| formula | symmetry | method | remark | theoretical E_g [eV] | expt. |
|---|---|---|---|---|---|
| InAlO3 | C2/m | HSE06 | - | 4.3 | - |
| delafossite AgScO2 | No. 166 | an optimally tuned hybrid with spin-orbit coupling | - | 4.3 | optical gap = 3.8 eV (powder, diffuse reflectance) |
| NaTa3Ir3CuSnGeSb2 | R3m | HSE06 | - | 0.0 | - |
| monoclinic Mo2CrSi2B6P12 | No. 5 | HSE06 | - | 0.3 | - |
| monoclinic CsNdW2O8 | No. 15 | HSE06 | 4f levels left out | 5.2 | - |
| monoclinic Rb2TeSeS | No. 9 | DD-r2SCANH with spin-orbit coupling | - | 2.0 | - |
| orthorhombic TiW2Re | No. 51 | r2SCAN | - | 0.0 | - |
| triclinic Hf2Ti3GeO12 | No. 2 | HSE06 | - | 4.6 | - |
| tetragonal ordered Ge0.5Si0.5O2 | No. 82 | HSE06 | - | 6.8 | - |
| orthorhombic Be5ZnAs2Se3 | No. 44 | TASK | - | 2.1 | - |
| cubic Dy3Cu3Sb4 | No. 220 | r2SCAN | 4f levels left out | 0.4 | - |
| tetragonal K2PbTeCl2 | No. 139 | r2SCAN+rVV10 | - | 1.4 | - |